First-principles data

A free-standing 2D crystal of Janus SnSSe (1 layer thick) was studied in LDA (remark: doubtful), where its ionization energy equals 6.5 eV.
ordered K2PbPBr0.5Cl0.5 (Immm, orthorhombic) was studied in SevenNet-l3i5 (machine-learned potential) (remark: doubtful: it relaxed to a cell whose proportions differ from the given one's by over 8%), where its B0 equals 23 GPa.
A (100) thin film of CaBGeP (slab thickness of about 8 Å, surface indexed in the ordered cell) was studied in PBEsol, where its lattice parameter along the a axis equals 3.986 angstrom, its b-axis length equals 8.966 angstrom, its mean nearest-neighbour (NN) spacing equals 2.186 angstrom and its separation of the outermost nuclei along the surface normal equals 6.332 angstrom.
Within PBEsol, a free-standing 2D crystal of Cr3CoS4Br4 is found to have an ionization energy of 5.8 eV.
A neutral barium vacancy in Ba3N (P-31m, trigonal) (periodic cell with 24 atoms) was studied in AM05, where its density of states within about 0.4 eV of the Fermi energy equals 0.605 states/eV per atom.
Within LDA, TiVO4 (Cmmm, orthorhombic) is found to have a density of states within about 0.2 eV of the Fermi energy of 0.480 states/eV per atom, a spin polarization near the Fermi level of 91.78 % and a largest on-site spin moment of 0.860 μ_B.
Within rev-vdW-DF2, a sheet of CrPS4 (C2/m) (2 layers) is found to have a cleavage energy of 0.3 J m⁻².
Within SevenNet-l3i5 (machine-learned potential), Fe3C2 (I4/mmm, tetragonal) (remark: doubtful: it relaxed to a cell whose proportions differ from the given one's by over 8%) is found to have a G_Hill of 45.66 GPa, a polycrystalline Young's modulus (Hill) of 131.1 GPa, a C11 of 436.9 GPa, a C12 of 255.6 GPa, a C13 of 265.5 GPa and a C33 of 621.6 GPa.
Within r2SCAN, the (0001) facet of Co3Ru (P63/mmc, hexagonal) (film 8.0 angstroms in thickness) (remark: doubtful: it includes the strain energy of another functional's geometry) is found to have a γ_surf of 2.1 J m⁻².
The (010) facet of CoNiGeSi (Pmc21, orthorhombic) (film 5.9 angstroms in thickness) was studied in AM05, where its work function Φ equals 3.9 eV.
Within PBE, a neutral aluminum-on-indium antisite defect in ordered In0.5Ga0.5AlO3 (R3, rhombohedral) (periodic cell with 40 atoms) is found to have a computed largest eigenvalue gap in the neighborhood of the Fermi level of 3.311 eV and a computed energy gap between occupied and unoccupied states of 3.311 eV.
Within PBE, the (11-20) surface of NiCuAl (P3m1) (4.0 Å film) is found to have a density of states within about 0.2 eV of the Fermi energy of 0.993 states/eV per atom.
Within PET-OMAD-S (machine-learned potential), Lu3Pt3In2Sn (Amm2, orthorhombic) is found to have a formation energy from the elements of -1.0 eV per atom.
CdCu2 (I41/amd, tetragonal) was studied in PBEsol, where its density of states within about 0.4 eV of the Fermi energy equals 0.354 states/eV per atom.
The (100) facet of ordered Si1.5Ge0.5C (Imm2, orthorhombic) (film 6.2 angstroms in thickness) was studied in SevenNet-l3i5 (machine-learned potential), where its γ_surf equals 1.2 J m⁻².
Within LDA, the (11-20) facet of Ni4InSb (P-6m2, hexagonal) (film 8.4 angstroms in thickness) is found to have a γ_surf of 1.4 J m⁻².
GaAl6 (C2/m, monoclinic) was studied in PBEsol, where its density of states within about 0.2 eV of the Fermi energy equals 0.393 states/eV per atom.
Within PET-MAD-S 1.6 (machine-learned potential), Ca6Ag6SbAsP4 (P-6) is found to have a formation energy from the elements of -0.9 eV per atom.
Within r2SCAN+rVV10+SOC, the (100) facet of Hf2CSi (Pmn21, orthorhombic) (film 8.0 angstroms in thickness) is found to have a work function Φ of 4.1 eV.
Within PBE, the (0001) surface of WPb2 (P6222) (10.2 Å film) is found to have a mean nearest-neighbour (NN) spacing of 2.884 angstrom, a film thickness measured between the outermost atomic centers of 8.222 angstrom and a minimum atomic pair distance r_min of 2.729 angstrom.
Within PBE, a neutral O interstitial in RuO2 (P42/mnm) (24-atom cell, Ru-rich) (remark: doubtful: it includes the strain energy of another functional's geometry) is found to have a formation enthalpy of 4.9 eV.
Within PBE, the (111) facet of Si-I (hydrogen-terminated film, 19.0 Å thick) is found to have a computed lowest direct bandgap of 1.562 eV. Measurements on bulk Si (Fd-3m) find a smallest direct gap of 3.4 eV (298 K, at Γ).
A neutral germanium vacancy in ordered TiSi0.5Ge0.5 (C2/m, monoclinic) (36-atom supercell, +2.4% in-plane biaxial strain, (001)-oriented in the ordered crystal's frame, pure-element reservoirs) was studied in WC (remark: doubtful: it includes the strain energy of another functional's geometry), where its formation enthalpy equals 1.7 eV.
A gallium-for-germanium substitution (next to 1 Si and 3 Sn) in ordered Sn0.25Ge0.375Si0.375 (R3m, rhombohedral) (Ga doping level: 16.7%) was studied in PBEsol, where its lattice parameter along the a axis equals 4.066 angstrom, its lattice parameter c equals 40.85 angstrom, its average distance from the dopant site to its 4 nearest neighbors equals 2.585 angstrom and its relative change in volume per atom equals -0.281 %.
The (11-20) facet of LiAlS2 (P3m1, trigonal) (film 11.3 angstroms in thickness) was studied in HSE06@PBE, where its computed lowest direct bandgap equals 3.533 eV.
Within PBE, ordered GaSb0.75P0.25 (P-43m, cubic) is found to have a V/N of 28 A^3/atom.
Within PBE, bcc Nb is found to have a V/N of 18 A^3/atom. Experimentally, Nb (Im-3m) has a volume of 18.56 Å³/atom (diffraction).
Within PBE0@PBE, the (010) facet of ordered In0.5Ga0.5N (Cm, monoclinic) (film 6.7 angstroms in thickness) is found to have an ionization energy of 6.6 eV.
A free-standing 2D crystal of CdI2-type VTe2 (1 layer thick) was studied in vdW-DF-C09 (remark: doubtful: it includes the strain energy of another functional's geometry), where its formation energy from the elements equals -0.2 eV per atom.
The (10-10) facet of In3Al3P3Sb2As (P31m, trigonal) (film 6.3 angstroms in thickness) was studied in B3LYP, where its ionization energy equals 5.6 eV.
Within PBEsol, Au substituting for Ni (site 2 of 3) in PtNi3Si4 (Pm) (8.33% Au) is found to have a density of states within about 0.4 eV of the Fermi energy of 0.293 states/eV per atom.
NiCu2Al (P3m1, trigonal) was studied in PBE (remark: without LO-TO splitting), where its highest-frequency Γ mode without LO–TO splitting equals 338 cm⁻¹.